DFT results

Crystal, Symmetry, Case, Method, Remark, Cell volume per atom [A^3/atom], observed
rhombohedral Bi₂Se₃, -, uniaxial strain ∥ [112̄0]: -1.2%, GFN1-xTB (tight binding), -, 26, unstrained Bi2Se3 (R-3m): volume 28.38 Å³/atom (diffraction)
hexagonal Ni₂Lu₂GeSi, "P6̄m2, no. 187", -, PBEsol, -, 16, -
monoclinic IrCo₂V₃, "C2/m, no. 12", -, MACE-MPA-0 (machine-learned potential), -, 12, -
tetragonal ZrKCs₂OF₅, "I4mm, no. 107", -, r2SCAN+rVV10, -, 20, -
rhombohedral In₂PAs, "R3m, no. 160", -, PBEsol, -, 27, -
rhombohedral LaMgNS, "R3m, no. 160", -, PET-MAD-S 1.6 (machine-learned potential), -, 18, -
monoclinic Ga₂TaF₈, "C2/m, no. 12", -, r2SCAN+rVV10, doubtful: two programs disagree under rVV10, 14, -
BaMgAs2, P-6m2, -, PBEsol, -, 27, -
rocksalt ScN, "Fm3̄m, no. 225", (110) plane strained biaxially by -3%, optB88-vdW, -, 11, unstrained ScN (Fm-3m): volume 11.46 Å³/atom (diffraction)
CsK2TeH, P4/mmm, -, PBEsol, -, 33, -
monoclinic CdTlFI₂, "P2₁/m, no. 11", -, vdW-DF3-opt1, -, 31, -
chalcostibite CuSbS₂, "Pnma, no. 62", -, r2SCAN, -, 21, volume 20.69 Å³/atom (diffraction)
TaWMo2, C2/m, -, optB88-vdW, -, 16, -
hexagonal Hf₄AsSnN₂, "P6̄m2, no. 187", -, PET-OMat-S (machine-learned potential), -, 16, -
alpha-MgCl₂, -, -, rVV10, -, 22, volume 21.88 Å³/atom (diffraction)
Al2Se3, Imm2, -, r2SCAN, -, 25, Al2Se3 (Cc): volume 24.63 Å³/atom (diffraction)
In2Se, P-3m1, -, PBEsol, -, 26, -
cubic antiperovskite SnSr₃O, -, (001) plane strained biaxially by -2.4%, HSEsol, -, 25, -
Li2AuAs, P63/mmc, -, r2SCAN, -, 17, -
rhombohedral InCdAsS, "R3m, no. 160", -, PET-OMAD-S (machine-learned potential), -, 27, -
AlCl3, R-3, at 3 GPa, LDA, -, 19, AlCl3 (C2/m) at ambient pressure: volume 22.09 Å³/atom (diffraction)
cubic CoMnTiGe, "F4̄3m, no. 216", -, PET-OMat-S (machine-learned potential), -, 12, -
tetragonal GaZn₂AgSe₄, "I4̄2m, no. 121", -, PET-OMat-S (machine-learned potential), -, 25, -
trigonal Zr₂HfS₃Se₃, "P3m1, no. 156", -, r2SCAN+D3(BJ), -, 24, -
Ga5P4Sb, Imm2, -, HSE06, -, 22, -
ZnS, P3m1, -, HSE06, -, 20, ZnS (P63mc): volume 19.81 Å³/atom (diffraction)
rhombohedral Pb₂CaBr₆, "R3̄m, no. 166", -, r2SCAN+rVV10, -, 34, -
orthorhombic ZnMg₃O₄, "Pmmm, no. 47", -, r2SCAN+rVV10, -, 9, -
As2OSeS, P1, -, rVV10, -, 22, -
tetragonal Zn₃Mg₂S₄Se, "I4̄m2, no. 119", -, HSE06, -, 22, -
TiVSn2O8, Immm, -, r2SCAN, -, 11, -
AsSeBr, R3m, -, LDA, -, 25, -